How well do first-principles methods describe Bi2CdO4 (I41/amd)?

Volume
- calculated, DFT-r2SCAN: 17.7 Å³/atom
- calculated, DFT-HSE06: 18.15 Å³/atom
- lab: 17.49 Å³/atom (293 K, diffraction)